Computed values

TiPd4Al3 (R-3m), (11-20) surface, 6.5 Å film by HSE12 -> calculated Eg 0.00 eV
InGaTe, thin film exposing the (11-20) face, around 8 angstroms thick, outermost indium swapped out for scandium by DFT (PBEsol) -> calculated Eg 0.00 eV
Nb6Mn5Ru (Immm), V_{Nb}[0] (next to 7 Mn, 6 Nb and 1 Ru), 24-atom cell, chemical potentials of the pure elements by MACE-MPA-0 (machine-learned potential) -> E_form 3.03 eV
Sc5CuS8 (F-43m), Cu_{S}[0] (next to 4 Sc), 28-atom cell, chemical potentials of the pure elements by r2SCAN+D3(BJ)-ATM -> E_form 5.86 eV
K2Li2TiSe4 (C222) by HSE06 hybrid DFT -> a 6.105 angstrom, unit-cell edge length b 13.32 angstrom, c-axis length 6.085 angstrom, theoretical density 3.059 g cm⁻³, mean nearest-neighbour distance 2.667 angstrom, average distance between K and its 14 nearest neighbours 3.776 angstrom
SnSi3C (R3m), neutral Si vacancy (site 6 of 6), 40-atom cell by optB88-vdW -> density of states within about 0.4 eV of the Fermi energy 0.151 states/eV per atom
Ta2Au (P4/nmm) by PET-MAD-S 1.6 (machine-learned potential) -> atomic volume 17.7 Å³ per atom
MnCr2O8 (P-3), two-dimensional (2D) nanosheet, 2-layer by r2SCAN+rVV10 -> VBM depth below vacuum 8.97 eV
HfCuSn (I4/mmm) by HSE06 hybrid DFT -> density of states within about 0.4 eV of the Fermi energy 0.276 states/eV per atom
argutite (GeO2), Te_{Ge}, Te doping level: 12.5% by r2SCANh -> calculated largest energy gap near the Fermi level 1.636 eV, calculated ε(lowest unoccupied) − ε(highest occupied) 1.636 eV [experiment: undoped GeO2 (rutile, P42/mnm): band gap 4.68 eV (10 K, optical absorption)]
Rb2Te5 (C2/m), (110) facet, slab thickness = 6.7 Å by DFT (PBEsol) -> electron affinity χ 2.82 eV
SbSI (C2/m) by r2SCAN+D3(BJ) -> a 12.68 angstrom, unit-cell edge length b 4.074 angstrom, c-axis length 8.917 angstrom
Fr5Br4I (Immm), (100) surface, 10.5 Å film by DFT (PBEsol) -> VBM depth below vacuum 5.05 eV
VCu5Al2 (Pmmm) by DFT (PBEsol) -> density of states within about 0.4 eV of the Fermi energy 0.420 states/eV per atom, largest local spin magnetic moment μ_spin 1.062 Bohr magnetons
RuNiCu8Al2 (P3m1), Au_{Ni}, substitution level 1/4 by MACE-MPA-0 (machine-learned potential) -> ΔE_sub 0.41 eV
MnPd12Sb3 (P4/mmm) by r2SCAN meta-GGA -> density of states within about 0.4 eV of the Fermi energy 0.398 states/eV per atom, DOS spin polarization near EF -4.64 %, largest local spin magnetic moment μ_spin 4.200 Bohr magnetons
Ta3TiRh4Cu16 (P-43m) by r2SCAN meta-GGA -> theoretical density 11.10 g cm⁻³, mean nearest-neighbour distance 2.495 angstrom, a 6.710 angstrom, average distance between Ta and its 16 nearest neighbours 2.812 angstrom, average distance between Ti and its 16 nearest neighbours 2.817 angstrom
LiPrGe (P-62m), (10-10) facet, slab thickness = 6.2 Å by DFT (PBEsol) -> magnetization M 0.67 μB per atom
Hf2Ti2Se5Te3 (Pm) by rVV10 -> atomic volume 26.5 Å³ per atom
TiSn2Se6 (C2/m) by r2SCAN+D3(BJ) (remark: doubtful: the gap is so narrow that the bands may be crossed or inverted) -> calculated Eg 0.02 eV
ZrTeHI (R3m), sheet, 4 layers by rVV10 -> cleaving energy 0.54 J/m^2
Y2Fe3RuAs2P2 (C2) by r2SCAN meta-GGA -> density of states within about 0.4 eV of the Fermi energy 0.443 states/eV per atom, enthalpy of mixing ΔH_mix from the I4mm end members YRu2AsP and YFe2AsP 16.88 meV per atom
MnPd10 (C2/m), (001) facet, slab thickness = 11.8 Å by r2SCAN+rVV10 -> density of states within about 0.2 eV of the Fermi energy 1.109 states/eV per atom, DOS spin polarization near EF -38.43 %, largest local spin magnetic moment μ_spin 4.220 Bohr magnetons
Cu2CdSiS3Se (Cm), (010) facet, slab thickness = 7.7 Å by PET-OMat-S (machine-learned potential) -> surface energy γ 0.43 J/m^2